{"compound": "RbAu₅ intermetallic", "space_group": "P6/mmm", "method": "SCAN", "volume [Å³/atom]": 22, "measured": "volume 21.29 Å³/atom (diffraction)"}
{"compound": "AuAgZn₆ intermetallic", "space_group": "R-3m", "system": "under 5 GPa pressure", "method": "DFT (PBEsol)", "volume [Å³/atom]": 14}
{"compound": "Zn₆HgTe₇ (zinc mercury telluride)", "space_group": "R3m", "method": "DFT (PBE)", "volume [Å³/atom]": 30}
{"compound": "Rb2CaH4", "space_group": "I4/mmm", "system": "-3% biaxial strain in the (110) plane", "method": "WC", "volume [Å³/atom]": 20, "measured": "unstrained Rb2CaH4 (I4/mmm): volume 21.57 Å³/atom (diffraction)"}
{"compound": "KH2PO3S", "space_group": "Cm", "system": "-0.5% biaxial strain in the (010) plane", "method": "DFT (PBEsol)", "volume [Å³/atom]": 14, "measured": "unstrained KH2PO3S (Cm): volume 14.40 Å³/atom (293 K, diffraction)"}
{"compound": "RuCo₂Ni₂Si₁₀ (ruthenium cobalt nickel silicide)", "space_group": "R-3m", "system": "under biaxial strain of -1% in the (0001) plane", "method": "DFT (PBEsol)", "volume [Å³/atom]": 13}
{"compound": "ordered W₀.₃₇₅Mo₀.₆₂₅N", "space_group": "C2/m", "system": "-1% axial strain in the [001] direction", "method": "DFT (PBEsol)", "volume [Å³/atom]": 10}
{"compound": "Fe₃Co₃Ni₄ intermetallic", "space_group": "P4mm", "system": "-1% axial strain in the [001] direction", "method": "MEAM (force field)", "volume [Å³/atom]": 11}
{"compound": "ordered W₀.₅Mo₀.₅Se₂", "space_group": "P2₁/m", "system": "+1.2% axial strain in the [100] direction", "method": "SevenNet-l3i5+D3(BJ) (machine-learned potential)", "volume [Å³/atom]": 20}
{"compound": "CoPd₅Tl₂B₂ (cobalt palladium thallium boride)", "space_group": "P4/mbm", "method": "DFT (PBE)", "volume [Å³/atom]": 15}
{"compound": "CdMnSe₂ (cadmium manganese selenide)", "space_group": "P3m1", "method": "PET-OMat-S (machine-learned potential)", "remark": "not the ground state", "volume [Å³/atom]": 28}
{"compound": "ordered In₀.₅Ga₀.₅Se₀.₂₅Te₀.₇₅", "space_group": "Pmm2", "system": "under 4.5 GPa pressure", "method": "DFT (PBEsol)", "volume [Å³/atom]": 24}
{"compound": "HfSn₃O₈ (hafnium tin oxide)", "space_group": "P-4m2", "method": "DFT (r2SCAN)", "volume [Å³/atom]": 11}
{"compound": "TiTaC₂ (titanium tantalum carbide)", "space_group": "P4/mmm", "method": "PET-OMat-S (machine-learned potential)", "volume [Å³/atom]": 11}
{"compound": "ordered K₀.₅Na₃.₅B₂O₅", "space_group": "P1", "method": "MACE-MPA-0 (machine-learned potential)", "volume [Å³/atom]": 12}
{"compound": "ordered CdS₀.₂₅Se₀.₅Te₀.₂₅", "space_group": "Pm", "system": "under biaxial strain of -2% in the (001) plane", "method": "Stillinger-Weber (force field)", "volume [Å³/atom]": 28}